DFT results

| crystal | symmetry | case | functional | remark | result | lab value |
|---|---|---|---|---|---|---|
| joséite-B (Bi4Te2S) | - | - | HSE06 with spin-orbit coupling | - | HSE06+SOC band gap 0.00 eV; topological energy gap from the HSE06 hybrid functional 0.00 eV | - |
| LiPO3 | P64 | - | r2SCAN+rVV10 | - | theoretical density 1.54 g cm⁻³; energy relative to competing phases 129 meV atom⁻¹; cohesive energy 5.10 eV atom⁻¹ | LiPO3 (phase not stated): density = 2.461 g/cm³ |
| AuCN | P6mm | - | r2SCAN+D4 | - | magnetization M 0.00 μB per atom | - |
| Ta6NbGe | I212121 | - | r2SCAN | - | magnetization M 0.00 μB per atom | - |
| CuAl3P2S2 | Pmn21 | temperature: 300 | Boltzmann equation in r2SCAN | - | isotropic average of the lattice thermal conductivity at 300 K at the r2SCAN level 9.1 W/(m·K) | - |
| YAu2Zn | Fm-3m | - | r2SCAN | - | magnetization M 0.00 μB per atom | - |
| HfSe3 | P21/m | - | r2SCAN+D4 | - | worst-direction phonon thermal conductivity k_ph at 300 K (Boltzmann transport, r2SCAN) 0.70 W/(m·K); fraction of the phonon thermal conductivity carried by interband tunneling at 300 K (r2SCAN BTE) 2 %; mean fractional phonon linewidth ⟨Γ/ω⟩ at T = 300 K from vdW-corrected r²SCAN 2.3 %; κ_L,max/κ_L,min (r2SCAN+vdW, 300 K) 11.4; mean free path above which phonons carry half of the heat at 300 K (Boltzmann transport, r²SCAN) 40.3 nm; isotopically pure average lattice thermal conductivity at 300 K (r2SCAN, BTE) 4.40 W/(m·K) | - |
| ZnRh2O4 | Fd-3m | temperature: 300 | Boltzmann equation in PET-MAD, on a structure that the potential relaxed and DFT didn't | - | κ_C/(κ_P + κ_C) at 300 K (phonon BTE, ML potential) 1 %; τ_4ph⁻¹/τ_tot⁻¹ for heat-carrying phonons at T = 300 K (machine-learned potential, Boltzmann equation) 7 %; phonon MFP at 50% of cumulative κ_L at 300 K from the Boltzmann transport equation with an MLIP 146.9 nm | - |
| Mg3Pt3Ge2Sb | I-4m2 | - | r2SCAN | - | formation enthalpy -0.66 eV atom⁻¹ | - |
| CdI2-type SiS2 | P-3m1 | - | a calculation of masses (PBEsol's bands fitted to HSE06's, without spin-orbit coupling) | - | assured electron density-of-states effective mass (HSE06) 2.39 m0 | - |
| CaPrNi2O6 | R32 | - | r2SCAN | 4f levels left out | calculated bandgap energy 0.00 eV | - |
| Pt2Al2Ge | P-3m1 | - | r2SCAN | - | mean atomic volume 16.5 A^3/atom | - |
| Ba(N3)2 | C2/m | - | HSE06 | - | calculated bandgap energy 4.96 eV | - |
| KLiBeF4 | C2/c | - | r2SCAN+rVV10 | - | mean atomic volume 15.3 A^3/atom | - |
| CsCu2InTe3 | Ama2 | - | HSE06 | - | calculated E_g^dir 0.40 eV; calculated fundamental gap including spin–orbit effects 0.33 eV | - |
| corundum-type Mg4Ta2O9 | P-3c1 | - | r2SCAN+rVV10 | - | formation enthalpy -3.14 eV atom⁻¹ | - |
| IrAsTe | Pmn21 | - | HSE06 | - | calculated bandgap energy 0.62 eV | - |
| YP2O6F | C2 | - | LDA, of the electrons alone, at long wavelengths | - | index of refraction 1.636; Δn 0.051 | - |
| KIO3 | Pna21 | - | r2SCAN | - | mean atomic volume 17.9 A^3/atom | KIO3 (P1): volume = 17.76 Å³/atom (diffraction) |
| Lu3Al2F15 | P2/c | - | r2SCAN | without LO-TO splitting | maximum zone-center phonon frequency (no LO-TO splitting) 645 1/cm | - |
| Ga3Al2SiSb4 | P1 | - | r2SCAN | - | mean atomic volume 27.6 A^3/atom | - |
| Pb3IBrF4 | I4mm | - | r2SCAN+rVV10 | - | formation enthalpy -2.04 eV atom⁻¹ | - |
| SbO2(OH) | Cc | - | r2SCAN | - | theoretical density 5.55 g cm⁻³; energy relative to competing phases -9 meV atom⁻¹; cohesive energy 3.99 eV atom⁻¹ | - |
| Ti3VSn2N2 | P3m1 | - | r2SCAN | - | formation enthalpy -1.04 eV atom⁻¹ | - |